First-principles data

According to PBE, CuSO4 (F-43m) has an average volume per atom of 20.6 Å³/atom. Measurements on CuSO4 (Pnma) find a volume of 11.36 Å³/atom (diffraction). At the MACE-MPA-0 (machine-learned potential) level, TaWCo4 (F-43m) shows a ΔE_f of -0.09 eV per atom. According to PBEsol, Pb2ZrTiO6 (I4mm) has a ΔE_f of -2.45 eV per atom. At the PBE level, a sheet of InCl (on the lattice of InBr) shows an E_vac − E_VBM of 5.48 eV.